Computed values

With DFT-PBEsol, we obtain for a (100) slab of IrCaP (~8 Å thick, indexed on the ordered crystal's axes, outermost Ca replaced by Ba) a computed band gap of 0.00 eV.

With SCAN+rVV10, we obtain for Ti5Ge (Cmmm) a computed band gap of 0.00 eV.

With DFT-r2SCAN, we obtain for orthorhombic Ca2Cs2H2ClF3 (Fmmm, no. 69) a computed band gap of 4.36 eV.

Calculations on monoclinic InAgBaP2 (C2/m, no. 12) with DFT-HSE06 yield a computed band gap of 0.63 eV.

Calculations on a (10-10)-oriented surface of rhombohedral scandium sesquitelluride (Sc2Te3) (R-3, no. 148) (8.1 Å thick) with DFT-HSE06 yield a computed band gap of 1.11 eV.

Calculations on monoclinic ordered Mg0.5Hg0.5S (Cm, no. 8) with DFT (LDA) yield a computed band gap of 1.26 eV.

With DFT-r2SCAN, we obtain for a (010)-oriented surface of monoclinic Cu2SiS3 (Cc, no. 9) (11.0 Å thick) a computed band gap of 0.82 eV. When bulk Cu2SiS3 (Cc) is measured, the band gap is 2.56 eV (powder).

Calculations on a (10-10)-oriented surface of hexagonal NiZr2P2 (P63/mmc, no. 194) (13.0 Å thick) with DFT (LDA) yield a computed band gap of 0.00 eV.

With HISS, we obtain for a (010)-oriented surface of orthorhombic CdSiN2 (Pna21, no. 33) (10.0 Å thick) a computed band gap of 3.28 eV.

Calculations on a (110)-oriented surface of cubic CuPdZrMg (F-43m, no. 216) (13.6 Å thick) with DFT-PBEsol yield a computed band gap of 0.00 eV.

With DFT-HSE06, we obtain for trigonal PbFe2Ba3O9 (P-3m1, no. 164) a computed band gap of 0.00 eV.

Calculations on U2Co2Al (P4/mbm) with GAM yield a computed band gap of 0.00 eV.

Calculations on trigonal HfP2O6Cl2 (P-3m1, no. 164) with evGW0@PBEsol yield a computed band gap of 7.98 eV.

With LAK, we obtain for SiSTe (P21/c) a computed band gap of 2.30 eV.

With DFT-HSE06, we obtain for a (11-20)-oriented surface of trigonal InBSb2 (P3m1, no. 156) (4.0 Å thick) a computed band gap of 1.25 eV.

Calculations on rhombohedral In4Sc4Te7Se (R3m, no. 160) with DFT-HSE06 yield a computed band gap of 0.31 eV.